Calculated properties

crystal & symmetry & theory & volume [Å³ per atom] & measured \\
\hline
Na2PtO2 & No. 71 & r2SCAN & 13.5 & volume = 13.71 Å³/atom (diffraction) \\
Ca15AgGe16N32 & No. 82 & r2SCAN & 13.2 & - \\
Ir2Si3 & P-3m1 & r2SCAN & 14.5 & - \\
half-Heusler TaPtGa & - & PBEsol & 17.9 & - \\